First-principles data

We ran HSE06 on CaF2 (P42/mnm) and found that its calculated E_g is 8.98 eV. Experimentally, CaF2 (Fm-3m) has a band gap of 12.0 eV. We ran r²SCAN+rVV10 on AgIn(CO3)2 (R-3) and found that its elastic shear modulus is 28 GPa and its Young modulus is 75 GPa. When Ga(OH)2F(100) (P2_12_12_1) (against: InP) is calculated with band alignment (HSE06, as a correction to r²SCAN+rVV10) (remark: about 0.6 eV more on a face of like energy), the hybrid-functional (HSE06) hole barrier ΔE_v from InP for the most stable surface is 3.81 eV. We ran r2SCAN on cubic perovskite CsCaF3 (Pm-3m) and found that its volume is 18.4 Å^3/atom. When Zr4Ge3Si5 (Amm2) is calculated with r2SCAN, the volume is 17.3 Å^3/atom. We ran r2SCAN on CoNi2 (P6_3/mmc) and found that its volume is 10.6 Å^3/atom. We ran r²SCAN+rVV10, averaged at 300 K on Sn3(SO4)2(SeO4)4 (P-1) and found that its avg. m_h* is 8.63 m_0. When Sr4Bi2Se (Pbam) is calculated with r2SCAN, the theoretical density is 5.13 g cm⁻³, the formation energy with respect to competing phases is 85 meV atom⁻¹ and the E_coh is 3.43 eV per atom. We ran r²SCAN, against HSE06's band edges on interstitial ruthenium in Tm3GaO6 (Cmc2_1) (remark: 4f levels left out) and found that its E_C − E_D is 2.00 eV, its acceptor transition level relative to the valence band maximum is 5.06 eV and its ionisation energy of the defect's deepest level with respect to the closer band edge is 2.53 eV. We ran r2SCAN on Mn2RuIr3 (P4/mmm) and found that its net spin moment is 0.00 μB/atom. We ran r2SCAN on Ti5V4C6 (P21/m) and found that its formation enthalpy is -0.74 eV per atom. We ran r²SCANh on HgIn16Ge7S32 (C2/m) and found that its volume is 22.7 Å^3/atom.